DFT results

| Crystal | Symmetry | Case | experiment | Method | E_form [eV atom⁻¹] |
|---|---|---|---|---|---|
| Ba2Sc4Cu11 | P-3m1 | - | - | r2SCAN | -0.13 |
| ThPt₂ | Fd3̄m | - | - | r2SCAN | -1.06 |
| Y₅Sn₃ | P6₃/mcm | non-spin-polarized | Y5Sn3 (P63/mcm): formation enthalpy -582.4 kJ/mol (calorimetry) | r2SCAN | -0.87 |
| MgPdSn | Pnma | - | - | r2SCAN | -0.52 |
| ThPa₃As | I4/mmm | - | - | r2SCAN | -0.46 |
| KNi4Se2 | Cmmm | - | - | PBE | -0.35 |
| L12 TiPd₃ | - | - | TiPd3 (P63/mmc): formation enthalpy -260 kJ/mol | r²SCAN+rVV10 | -0.66 |
| TiNb₄Sb₄ | I4/m | - | - | LDA | -0.34 |
| Ba₃Mo₂O₉ | P6₃/mmc | - | - | r2SCAN | -2.78 |
| Hg₃Se₂Cl₂ | I2₁3 | - | - | r2SCAN | -0.57 |
| TlSbO3 | C2/m | - | - | r²SCAN+rVV10 | -1.42 |
| NiRhP | P4/nmm | - | - | r²SCAN+rVV10 | -0.72 |